First-principles data

Zn2HfSnN4 [Pc] was studied in r2SCAN, where its shear modulus equals 60 GPa and its Young's modulus equals 159 GPa.
Within r2SCAN's bands fitted to HSE06's (with spin-orbit coupling), beta-Mg₃As₂ [P3̄m1] (temperature: 900, bands: hse06, carriers: electrons, doping: 19) is found to have a band gap of the bands used, in HSE06 with spin-orbit coupling of 1.49 eV.
GaAlSi₂As₂ [P3m1] (temperature: 300) was studied in r2SCAN, where its lattice thermal conductivity in its best direction at 300 K by the Boltzmann equation in r2SCAN equals 53.10 W/(m K), its mean lattice thermal conductivity with one isotope of each element at 300 K by the Boltzmann equation in r2SCAN equals 47.93 W/(m K), its share of the heat-carrying phonons' scattering that is by four-phonon collisions at 300 K by the Boltzmann equation in r2SCAN equals 9.2 %, its free path beyond which half of the heat is carried at 300 K by the Boltzmann equation in r2SCAN equals 185.3 nm, its lattice thermal conductivity along a at 300 K by the Boltzmann equation in r2SCAN equals 53.10 W/(m K) and its lattice thermal conductivity along b at 300 K by the Boltzmann equation in r2SCAN equals 53.10 W/(m K).
When V2O5 (Pmmn) is measured, the formation enthalpy is -1551 kJ/mol (powder, 298 K, standard enthalpy quoted from the CRC Handbook). alpha-V₂O₅ [Pmmn] was studied in r2SCAN+U, where its energy of formation equals -2.3 eV/atom.
Hf₂S [P6₃/mmc] was studied in r2SCAN, where its shear modulus equals 82 GPa and its Young's modulus equals 205 GPa.
SnBiSbTe [R3m] was studied in r2SCAN+rVV10, where its volume equals 33 Å³/atom.
Within r2SCAN, LaSnF(1 0 1) [P4/nmm] is found to have a work function of 3.4 eV.
MgNi₄As₂ [P4₂/mnm] was studied in phonons alone in r2SCAN, at 300 K, where its mean free path of electrons at 300 K in r2SCAN equals 5.4 nm.
Ba₄PdSb₂(1 1 2) [I4̄2d] was studied in r2SCAN, where its surface energy equals 0.5 J/m2.
Within r2SCAN, NiCu₃Zn₂ [P4/mmm] is found to have a volume of 12 Å³/atom.
Within HSE06, MgSnSb₂ [I4̄2d] is found to have a volume of 35 Å³/atom.
Within r2SCAN, Sc4GaGe3O4 [P3m1] is found to have a net moment of 0.0 μB/atom.
As measured, SnSe (Pnma) has a thermal conductivity of 1.9 W/(m K) (single crystal, along c, 300 K, total). alpha-SnSe [Pnma] (temperature: 300) was studied in r2SCAN+rVV10, where its lattice thermal conductivity along c at 300 K by the Boltzmann equation in r2SCAN equals 1.77 W/(m K).
SrCaMn₂Bi₂H₂ [P3m1] was studied in HSE06, where its largest atomic moment equals 3.60 μB, its magnetisation equals 0.00 T and its lead of parallel spins over the best other order equals -72 meV per magnetic atom.
Within r2SCAN, Mg₇Mn₃V₃O₁₃ [R3] is found to have a density of 4.55 g/cm³, an energy above competing phases of 66 meV/atom and a cohesive energy of 5.33 eV/atom.
LiLuSi [F4̄3m] was studied in r2SCAN, where its energy of formation equals -0.3 eV/atom.
Rb₂GaAlSn₄ [P2₁] (temperature: 900, bands: hse06, carriers: electrons, doping: 19) was studied in strained cells' levels (r2SCAN, without spin-orbit coupling), where its electrons' deformation potential equals 2.1 eV.
Within r2SCAN+rVV10, Hf₂Si₃(0 1 2) [Pmmn] is found to have a surface energy of 2.0 J/m2.
Within r2SCAN, Pd3TiO8 [Pm] is found to have a volume of 12 Å³/atom.
Within r2SCAN+rVV10, In₃AsS₃(0 1 0) [Cm] is found to have a surface energy of 0.6 J/m2.
Within r2SCAN, SrCa3Al3Si5 [P3m1] is found to have a logarithmic mean energy of the phonons that couple in r2SCAN of 14.1 meV, a London penetration depth without defects in r2SCAN of 67 nm, a coherence length without defects in r2SCAN of 72 nm, a spread of the superconducting gap over the Fermi surface in r2SCAN of 68 % and a product of λ and the phonons' mean square energy in r2SCAN of 307 meV².
Within the Bethe-Salpeter equation (on r2SCAN's bands), CsHgSb [I4/mmm] is found to have a binding energy of the lowest singlet exciton by the Bethe-Salpeter equation of 0.615 eV, a separation of the lowest singlet from the first that isn't dark of 615 meV and a height of the lowest singlet exciton above the lowest triplet of 34.7 meV.
Mg₂Zn₂GeSi₂As₆S [P1] was studied in r2SCANh, where its net moment equals 0.0 μB/atom.
TiNbN₂ [P6₃/mmc] was studied in PBEsol, where its volume equals 10 Å³/atom.
Within r2SCAN+rVV10, Cd₄BeTe₅ [I4̄] is found to have a computed least direct gap of 1.58 eV.
L12 Ni3Ge [Pm-3m] was studied in r2SCAN, where its volume equals 11 Å³/atom.
LiCoSiO₄ [C2] was studied in r2SCAN+U, where its largest atomic moment equals 2.92 μB and its magnetisation equals 0.00 T.
Within r2SCAN+rVV10, BaCaPCl [R3m] is found to have a volume of 30 Å³/atom.
Within r2SCAN+rVV10, Si(SeO₃)₂(1 2 0) [P4₂/m] is found to have a surface energy of 0.1 J/m2.
Within r2SCANh, SrThN₂ [R3̄m] is found to have a computed band gap of 1.8 eV.
K₂AgGaAs₂ [Ibam] was studied in r2SCAN+rVV10, where its shear modulus equals 17 GPa and its Young's modulus equals 43 GPa.
In the lab, AgGaTe2 (I-42d) shows a volume of 29.51 Å³/atom (diffraction). Within HSE06+D3, AgGaTe2 [R3m] is found to have a volume of 26 Å³/atom.